formula & space group & case & lab value & theory & result \\
\hline
cadmium zinc molybdenum nitride CdZn2MoN4 & Pmn2_1, orthorhombic & - & - & DFT-HSE06 & calculated smallest direct gap 3.48 eV \\
Ni3GeO5 & P-31m, trigonal & - & - & r2SCAN+U & total magnetic moment per atom 0.0 μ_B/atom \\
cadmium hafnium nitride CdHfN2 & P3m1, trigonal & - & - & DFT-r2SCAN & ΔH_f -1.0 eV atom⁻¹ \\
Li-Cu-Al compound Li2Cu3Al & P6_3/mmc, hexagonal & - & - & DFT-r2SCAN & spectral width of the hyperbolic region 0.00 eV; chroma C* 12; CIE L* 91; colour coordinate a* -2; CIE 1976 colour parameter b* 12; minimum plasma energy over polarizations 4.69 eV \\
manganese cobalt boride MnCoB2 & Pmn2_1, orthorhombic & - & - & DFT-PBEsol & bulk elastic modulus 308 GPa \\
YBiZrO4Se & R3m, rhombohedral & - & - & DFT-HSE06 & calculated smallest direct gap 3.81 eV \\
lanthanum indium nitride La2InN3 & Pnma, orthorhombic & - & - & DFT-r2SCAN & density ρ 7.36 g/cm^3; energy relative to competing phases -10 meV/atom; cohesive energy 5.17 eV atom⁻¹ \\
garnet-type Li3Y3Te2O12 & - & - & - & DFT-HSE06 & ΔH_f -2.4 eV atom⁻¹ \\
yttrium bismuth molybdenum oxide YBi7Mo4O24 & P1, triclinic & - & - & DFT-r2SCAN & total magnetic moment per atom 0.0 μ_B/atom \\
strontium thorium vanadium oxide SrThV2O6 & P2_1/m, monoclinic & - & - & r2SCAN+U & density ρ 7.11 g/cm^3; energy relative to competing phases 1 meV/atom \\
TbScSe2 & P-3m1 & (20-21) surface & - & DFT-r2SCAN & surface formation energy 0.9 J/m^2 \\
RbHgAlSe3 & P21/c & temperature: 300 & - & Boltzmann equation in PET-MAD, on a structure that the potential relaxed and DFT didn't & average κ_L at 300 K (MLIP, BTE) 0.30 W/(m K); lattice contribution to the thermal conductivity at 300 K, maximum over all directions (Boltzmann transport, machine-learnt potential) 0.50 W/(m K); smallest eigenvalue of κ_lat (ML potential, phonon BTE, T = 300 K) 0.16 W/(m K); κ_ph anisotropy ratio (max/min, 300 K, MLFF + BTE) 3.11; MLIP-BTE average κ_lat at 300 K with no isotope scattering 0.30 W/(m K); MLIP-predicted mean relative line width of the phonon modes at 300 K from the Peierls-Boltzmann equation 5.10 % \\
Ni2Te3O8 & C2/c, monoclinic & - & - & DFT-r2SCAN & largest atom-resolved magnetic moment 1.63 Bohr magnetons; magnetization 0.00 T; E(lowest non-FM order) − E(FM) -15 meV per magnetic atom \\
CoBe2Al4 & Cmcm & - & - & DFT-r2SCAN & density ρ 3.32 g/cm^3; energy relative to competing phases 283 meV/atom; cohesive energy 3.78 eV atom⁻¹; electronic density of states at the Fermi level N(E_F) 0.19 per eV per atom \\
yttrium carbide YC & C2/m, monoclinic & - & - & vdW-DF3-opt2 & total magnetic moment per atom 0.0 μ_B/atom \\
InMoTe2Br & Pca2_1, orthorhombic & - & - & r2SCAN+rVV10 & shear modulus G 15 GPa; Young's modulus 38 GPa \\
BaC6F & P63/mmc & - & - & DFT-r2SCAN & density ρ 4.11 g/cm^3; energy relative to competing phases 11 meV/atom; cohesive energy 6.91 eV atom⁻¹; electronic density of states at the Fermi level N(E_F) 0.18 per eV per atom \\
SrLaZrTaO4N2 & P2_1, monoclinic & - & - & DFT-r2SCAN & r2SCAN-calculated ε_inf 5.99 \\
tetragonal PbTiO3 & - & - & - & Meep, on r2SCAN+U with the gap of HSE06 & polarization extinction ratio (PER) of the wire grid at 248 nm 25.5 dB; transmission of the wire grid at 248 nm 39 % \\
Cu2HgSiTeS3 & Cm, monoclinic & - & - & DFT-HSE06 & calculated electronic band gap 1.2 eV \\
silver lead fluoride AgPbF3 & Pnma, orthorhombic & (010)-oriented surface & - & r2SCAN+rVV10 & surface formation energy 0.2 J/m^2 \\
Be2TeSe & I-42d, tetragonal & - & - & DFT-r2SCAN & ΔH_f -0.7 eV atom⁻¹ \\
Rb2NaBiF6 & P21/c & compare: mixture & Rb2NaBiF6 (Fm-3m): volume 18.24 Å³/atom (diffraction) & RPBE & volume calculated with the RPBE functional 20.82 Å3/atom; RPBE formation energy -2.582 eV atom⁻¹ \\
barium iridium silicide BaIr2Si2 & P2_1/c, monoclinic & - & - & r2SCAN, with independent particles & film extinction coefficient at 193 nm 1.66; 193 nm refractive index (RI) of the film 1.94; thickness giving an optical density (OD) of 3 at a wavelength of 193 nm 64 nm \\